HSE06@PBE gives W substituting for Mo in K3Mo2O7I in P63/mmc (1 in 4) a calculated widest DOS gap near the Fermi level E_F of 4.181 eV and a calculated energy gap between occupied and unoccupied states of 4.181 eV.
DFT-r2SCAN gives a (10-11) slab of GeBi2Se2Te2 in R-3m (10.7 Å film) an ionization energy of 4.61 eV.
SCAN predicts that the Sb_Te (q = 0) defect (next to 4 Bi and 2 Sb) in a sheet of BiSbTe3 (20-atom cell) (remark: doubtful) has a cell spin magnetic moment of 0.333 μ_B and a largest local spin magnetic moment μ_spin of 0.034 μ_B.
rev-vdW-DF2 predicts that ordered W0.25Mo0.75TeS0.25Se0.75 in Pm has an effective mass of electrons of 0.86 m_0.
DFT-PBE gives a (110) slab of L10 NiPd (7.7 Å film) an average nearest-neighbour interatomic distance of 2.567 angstrom, a film thickness measured between the outermost atomic centers of 5.836 angstrom and a minimum atomic pair distance r_min of 2.525 angstrom.
DFT (LDA) gives MgTa2O6 in P42/mnm a calculated minimum direct band gap of 2.780 eV. Experiment gives MgTa2O6 (P42/mnm) an optical gap of 4.28 eV (at an unstated temperature, from the absorption edge in transmission, on a single crystal).
DFT-PBE gives the Mn_Te (q = 0) defect (site 3 of 5) in MnZn4Te5 in Cm (30-atom cell) a calculated widest DOS gap near the Fermi level E_F of 0.300 eV and a calculated energy gap between occupied and unoccupied states of 0.300 eV.
DFT-PBE predicts that a film, in (0001) orientation, of Co (about 10 Å thick, with Ir for the outermost Co) has a mean density of states in a window of roughly ±0.2 eV centred on E_F of 1.091 states/eV per atom, a spin polarisation of the electronic states near the Fermi level of -33.02 % and a largest local spin magnetic moment μ_spin of 1.809 μ_B.
DFT-PBE predicts that a neutral Tl vacancy in TlI in Fm-3m (32-atom cell) has a mean outward relaxation of the nearest neighbours around the defect of 0.054 angstrom and a maximum host-atom displacement of 0.080 angstrom.
DFT-PBEsol gives N substituting for S (next to 1 Hf and 2 Sn) in HfTiSn2S8 in C2/m (6.25% N) a cell length a of 12.45 angstrom, a lattice parameter b of 7.175 angstrom, a cell parameter along the c axis of 6.915 angstrom, an average of the 3 shortest interatomic distances from the doping site of 2.091 angstrom and a per-atom volume change ΔV/V_0 of -3.008 %.
DFT-PBE gives a (010) slab of VTaNbC3 in Imm2 (8.8 Å film) a surface energy of 1.33 J/m2.
PBE+D3 predicts that a two-dimensional (2D) nanosheet of ordered In0.5Ga0.5S in R3m (1 layer) (remark: doubtful) has an ionization energy of 6.21 eV.
PBE+D3(BJ) gives the Ge_Sb defect in SbVS4 in P-6m2 (1 in 4) a cell length a of 3.340 angstrom, a cell parameter along the c axis of 11.49 angstrom, an average of the 6 shortest interatomic distances from the doping site of 2.480 angstrom and a per-atom volume change ΔV/V_0 of -4.076 %.
DFT-PBE predicts that the (11-20) surface of CoAg in R-3m (6.8 Å film) has a work function of 4.28 eV.
PBE+D3(BJ) gives a two-dimensional (2D) nanosheet of GeSSe in P3m1 (2 layers) a cleavage energy E_cl of 0.39 J/m2.
DFT-PBE gives a (001) slab of B1 KCl (9.4 Å film) a calculated bandgap energy of 4.93 eV. When bulk KCl (NaCl structure, Fm-3m) is measured, the band gap is 8.5 eV (approximate value).
DFT-PBE gives KSbO3 in R-3 a cell length a of 5.476 angstrom, a cell parameter along the c axis of 18.60 angstrom, a crystallographic density D_x of 4.307 g/cm3, an average nearest-neighbour interatomic distance of 2.146 angstrom and a minimum atomic pair distance r_min of 2.028 angstrom. Measurements on KSbO3 (R-3) find a = 5.361, c = 18.211 Å (diffraction).
DFT-PBE gives a (010) slab of α-ZrSi in Pnma (7.6 Å film) a work function of 3.53 eV.
BLYP gives ordered PbS0.5Se0.25Te0.25 in R3m (remark: doubtful) an effective mass of electrons of 0.16 m_0.
DFT (LDA) predicts that a (11-20) slab of ordered Mg0.5Zn0.5S0.5Se0.5 in P3m1 (12.1 Å film) has an ionization energy of 6.24 eV.
PET-OMAD-S (machine-learned potential) gives a (0001) slab of β-Si3N4 in P63/m (5.9 Å film) a surface energy of 2.75 J/m2. Measurements on Si3N4 (phase not stated) find a mean surface energy of 1.8 J/m² (clean powder surface).
DFT-PBEsol gives a (11-20) slab of CaAgAs in P63/mmc (11.1 Å film) a calculated bandgap energy of 0.00 eV.
rev-vdW-DF2 predicts that the Al_Mo defect in ordered W0.5Mo0.5S0.5Te1.5 in P3m1 (1 in 4) has a cell length a of 3.422 angstrom, a cell parameter along the c axis of 14.11 angstrom, an average of the 6 shortest interatomic distances from the doping site of 2.799 angstrom and a per-atom volume change ΔV/V_0 of 2.060 %.
DFT-PBEsol gives the Te_S defect in β-HgS in F-43m (1 in 16) a cell length a of 5.927 angstrom, an average of the 4 shortest interatomic distances from the doping site of 2.767 angstrom and a per-atom volume change ΔV/V_0 of 1.984 %.